Mg4As2S (P3m1)
functional: DFT-LDA
formation energy from the elements: -0.60 eV/atom

MoW2S3Se3, 2D form
functional: PET-OMat-S (machine-learned potential)
formation energy from the elements: -0.72 eV/atom

ilmenite-type ZnSiO3
functional: r²SCAN+rVV10
remark: doubtful: it includes the strain energy of another functional's geometry
formation energy from the elements: -2.47 eV/atom
lab value: ZnSiO3 (phase not stated): formation enthalpy -1260 kJ/mol (298 K)

W3SnSe6Te2 (P-6m2)
functional: rev-vdW-DF2
formation energy from the elements: -0.24 eV/atom

TaSi (Pnma)
functional: r2SCAN meta-GGA
formation energy from the elements: -0.42 eV/atom

Pb4S2SeTe (Pm)
functional: rev-vdW-DF2
formation energy from the elements: -0.53 eV/atom

AlB7As8 (Imm2)
functional: GGA-PBEsol
remark: doubtful: it includes the strain energy of another functional's geometry
formation energy from the elements: 0.54 eV/atom

HfNiSi2 (Pmm2)
functional: SCAN
remark: doubtful: it includes the strain energy of another functional's geometry
formation energy from the elements: -0.41 eV/atom

MnFeNi6 (Cmmm)
functional: DFT-LDA
remark: doubtful: it includes the strain energy of another functional's geometry
formation energy from the elements: -0.03 eV/atom

Rb2ZnCoCl6 (P-3m1)
functional: GGA-PBEsol
formation energy from the elements: -1.34 eV/atom

Fe3NiP4 (Pm)
functional: GGA-PBE
formation energy from the elements: -0.59 eV/atom

Ru2Ir2Cu3Al7 (P4mm)
functional: GGA-PBE
formation energy from the elements: -0.57 eV/atom

ScGa3O6 (Cm)
functional: optB86b-vdW
remark: doubtful: it includes the strain energy of another functional's geometry
formation energy from the elements: -2.41 eV/atom

SrCoZn2Al2 (Pmma)
functional: GGA-PBE
formation energy from the elements: -0.25 eV/atom

Mg2Zr3O8 (P63mc)
functional: r²SCAN+rVV10
remark: doubtful: it includes the strain energy of another functional's geometry
formation energy from the elements: -3.46 eV/atom

ε-GaSe
functional: DFT-LDA
formation energy from the elements: -0.57 eV/atom
lab value: formation enthalpy -159 kJ/mol (298 K)

TaWO4 (Cmmm)
functional: DFT-LDA
remark: doubtful: it includes the strain energy of another functional's geometry
formation energy from the elements: -2.60 eV/atom

MgSnO2 (P4mm)
functional: MACE-MPA-0 (machine-learned potential)
remark: doubtful: it includes the strain energy of another functional's geometry
formation energy from the elements: -1.89 eV/atom

ordered Zr0.5Ti0.5O2 (P-4m2)
functional: GGA-PBEsol
formation energy from the elements: -3.22 eV/atom
lab value: ZrTiO4 (Pbcn): formation enthalpy -2024.1 kJ/mol (298 K)

CsCl-type TiCu, relaxed from the CsCl structure type
functional: GGA-PBE
formation energy from the elements: -0.04 eV/atom
lab value: TiCu (P4/nmm): formation enthalpy -22.2 kJ/mol, or -0.115 eV/atom (powder, calorimetry)

LiScV2O7 (C2)
functional: PBE+U
formation energy from the elements: -2.78 eV/atom

ordered AlP0.875As0.125 (Cm)
functional: GGA-PBE
formation energy from the elements: -0.61 eV/atom

B5P2As2Sb (Imm2)
functional: DFT-LDA
formation energy from the elements: -0.06 eV/atom

Hf3Zr3SiN7 (I4mm)
functional: PET-OMAD-S (machine-learned potential)
formation energy from the elements: -1.63 eV/atom